First-principles data

Calculations on ordered Ga0.75Al0.25N in #160 (uniaxial [11-20] strain of -0.8%) with PET-OMat-S (machine-learned potential) yield a lowest optical phonon at the zone centre (negative if imaginary) of 104.7 cm⁻¹. Calculations on Ge8SiC in #44 (-1.2% (001) biaxial strain) with r2SCAN yield a lowest optical phonon at the zone centre (negative if imaginary) of 65.60 cm⁻¹. Calculations on Nb2AgC in #166 with r2SCAN yield a density of 8.347 g/cm³, a mean distance to the nearest neighbour of 2.373 Å, a lattice constant a of 3.135 Å, a lattice constant c of 21.43 Å and a mean distance from the Ag site to its 12 nearest neighbours of 3.062 Å. With r2SCAN, we obtain for FeCoNi2 in P4/mmm a volume of 10.9 Å³/atom. With TM, we obtain for Al4BP5 in #160 (remark: doubtful: it includes the strain energy of another functional's geometry) a formation energy of -0.33 eV/atom. Calculations on Ca2GaSbO6 in #87 with r2SCAN yield a formation energy of -2.45 eV/atom. Calculations on VPbO2 in R-3m with SevenNet-l3i5 (machine-learned potential) yield a lowest optical phonon at the zone centre (negative if imaginary) of 48.01 cm⁻¹. With Stillinger-Weber (force field), we obtain for ordered Hg0.2Zn0.8Te in #160 (under 1.5 GPa pressure) a volume of 28.5 Å³/atom. Calculations on Ta3AsP2 in #187 with PET-OMat-S (machine-learned potential) yield a formation energy of -0.79 eV/atom. With r2SCAN, we obtain for PbCd2SeS2 in #8 (remark: doubtful: the cell and its end members may not have kept one structure) an energy of mixing from PbCd2S3 and PbCd2Se3 in the Imm2 structure of -1.601 meV/atom. Calculations on ordered PbSe0.5Te0.5 in #166 (-1.5% (0001) biaxial strain) with r2SCAN (remark: without LO-TO splitting) yield a highest zone-center phonon frequency of 144 cm-1. With r2SCAN, we obtain for Zr2CoSi2 in #12 (uniaxial [010] strain of +1.6%) a lattice constant a of 9.859 Å, a lattice constant b of 3.932 Å, a lattice constant c of 9.405 Å, a density of 6.179 g/cm³, a mean distance to the nearest neighbour of 2.469 Å and a shortest distance from Co to its first shell of neighbours of 2.270 Å. With PBEsol, we obtain for NbOsAs in #216 a Poisson's ratio (Hill average) of 0.344, a longitudinal speed of sound in a polycrystal of 5.248 km/s, a transverse speed of sound in a polycrystal of 2.556 km/s and an elastic Debye temperature of 328.6 K. With PBEsol, we obtain for Rb3NaLiI5 in Imm2 a volume of 38.6 Å³/atom. Calculations on MgZr4Cu in P4/mmm with HISS yield a volume of 21.8 Å³/atom. With r2SCAN, we obtain for sphalerite zinc selenide (under 0.5 GPa pressure) a volume of 22.6 Å³/atom. When ZnSe (F-43m) at ambient pressure is measured, the volume is 22.76 Å³/atom (diffraction). With r2SCAN, we obtain for Sr2Au2ZnSi5 in #38 a formation energy of -0.36 eV/atom. Calculations on Mg2CdO3 in P-3m1 (+0.8% biaxial strain in the (10-10) plane) with PBEsol yield a lowest optical phonon at the zone centre (negative if imaginary) of 122.5 cm⁻¹, a mean lattice thermal conductivity at 300 K of 8.497 W/(m K), a lattice thermal conductivity across the c axis at 300 K of 9.599 W/(m K) and a mean lattice thermal conductivity at 300 K with a single isotope of each element of 8.722 W/(m K). With r2SCAN, we obtain for Mg4NiGa in I422 a formation energy of -0.16 eV/atom. Calculations on BaZnSi in #187 with PBEsol yield a lowest optical phonon at the zone centre (negative if imaginary) of 99.44 cm⁻¹. With PBEsol, we obtain for YScAu2O6 in #10 a lowest optical phonon at the zone centre (negative if imaginary) of 44.28 cm⁻¹. With HSEsol, we obtain for Ga3NAs2 in #156 (+2.4% (10-10) biaxial strain) a theoretical band gap of 0.00 eV. With PBEsol, we obtain for Cd2SeTe in R3m (-1% uniaxial strain along [0001]) a volume of 31.1 Å³/atom. Calculations on MgCd3STe3 in #38 (lattice fixed to that of MgZn3STe3) with LAK yield a theoretical band gap of 1.60 eV.